First-principles data

Calculations on Hg₂Be₃Se₃Te₂ in Cm with DFT (r2SCAN) yield a ΔE_f of -0.46 eV/atom.

With DFT (PBEsol), we obtain for TiLi₂TeO₆ in R3 a ΔE_f of -2.06 eV/atom.

Calculations on KSbTe₂ in R-3m with DFT (r2SCAN) yield a ΔE_f of -0.61 eV/atom.

Calculations on Ru₂Ti₂CN in Imm2 with DFT (PBEsol) yield a ΔE_f of -0.55 eV/atom.

With DFT (PBEsol), we obtain for BaAs in P-62m a ΔE_f of -1.07 eV/atom.

Calculations on Li6SbO5I in F-43m with DFT (PBEsol) yield a ΔE_f of -1.74 eV/atom.

When Sr2PbO4 (Pbam) is measured, the formation enthalpy is -1565 kJ/mol (powder, 298.15 K, isoperibol solution calorimetry in 6M HCl). With DFT-LDA, we obtain for Sr2PbO4 in Pbam (remark: doubtful: it includes the strain energy of another functional's geometry) a ΔE_f of -2.50 eV/atom.

With r²SCAN+D3(BJ), we obtain for SrCaGaSbO6 in I-4 a ΔE_f of -2.52 eV/atom.